DFT results

Compound, Symmetry, Case, Theory, Result, experiment
Ga4InAlAs6, #8, "(010)-oriented surface, slab thickness = 18.2 Å", LDA, electron affinity 4.27 eV, -
quartz (SiO2), #154, -, PBEsol, V/N 12.9 Å^3/atom, "volume 12.56 Å³/atom (298 K, diffraction)"
SnHfS4, #74, "(110)-oriented surface, slab thickness = 7.8 Å", HSE06@PBE, calculated lowest direct bandgap 1.707 eV, -
Ti3CN2, #71, -, PET-MAD-S 1.6 (machine-learned potential), V/N 9.8 Å^3/atom, -